First-principles data

At the optB88-vdW level, a (010)-oriented BaGa₂As₂ surface (P2₁/c, no. 14) (20.2 Å thick) shows an electron affinity of 3.57 eV. According to HSE06 hybrid DFT, the (100) surface of PbGeSSe (Pmn21) (6.1 Å film) has an electron affinity of 3.81 eV. According to DFT (PBEsol), the (001) surface of NaMgF3 (Pnma) (10.7 Å film) has an electron affinity of 2.10 eV. At the DFT-LDA level, a 2D sheet of alpha-tin selenide (1L) shows an electron affinity of 3.67 eV. Measurements on SnSe (orthorhombic (GeS-type, Pnma)) find an electron affinity of 4.03 eV ((100) face, photoemission plus optical absorption). According to PBE+D3(BJ), a (101̄0)-oriented MgZnO₂ surface (R3̄m, no. 166) (4.3 Å thick) has an electron affinity of 3.20 eV. At the DFT-LDA level, a 2D sheet of WMoS₃Se (Pm, no. 6) (2 ML) (remark: doubtful) shows an electron affinity of 4.86 eV. At the DFT (PBE) level, a (101̄0)-oriented wurtzite indium antimonide surface (P6₃mc, no. 186) (12.1 Å thick) shows an electron affinity of 4.08 eV. Experiment gives InSb (phase not stated) an electron affinity of 4.59 eV (77 K). At the DFT (PBEsol) level, a (010)-oriented Cd₃SSeTe surface (Cm, no. 8) (6.5 Å thick) shows an electron affinity of 4.01 eV. At the DFT (PBE) level, a (100)-oriented Ga₅PAs₂Sb₂ surface (Imm2, no. 44) (6.3 Å thick) shows an electron affinity of 4.58 eV. At the HSE06@PBE level, a 2D sheet of Bi₂Sb₄Te₉ shows an electron affinity of 4.21 eV. At the HSE06 hybrid DFT level, a (112̄0)-oriented MnHgSeTe surface (P3m1, no. 156) (6.6 Å thick) (remark: not the ground state; doubtful: this k-mesh is coarse for a metal) shows an electron affinity of 4.01 eV. According to PBE+D3(BJ), a (112̄0)-oriented ZnHgTe₂ surface (R3m, no. 160) (9.1 Å thick) has an electron affinity of 4.06 eV. According to HSE06@PBE, a 2D sheet of α-germanium monosulfide (1L) has an electron affinity of 3.03 eV. Measurements on GeS (Pnma) find an electron affinity of 4.11 eV (photoemission ionisation energy minus band gap). At the revPBE level, the (11-20) surface of NaNbO2 (P63/mmc) (4.5 Å film) shows an electron affinity of 1.97 eV. At the r2SCAN meta-GGA level, a (100)-oriented gallium niobate surface (I4̄m2, no. 119) (7.6 Å thick) shows an electron affinity of 4.09 eV. At the HSE06@PBE level, a (112̄0)-oriented TlYS₂ surface (R3̄m, no. 166) (4.0 Å thick) shows an electron affinity of 2.66 eV.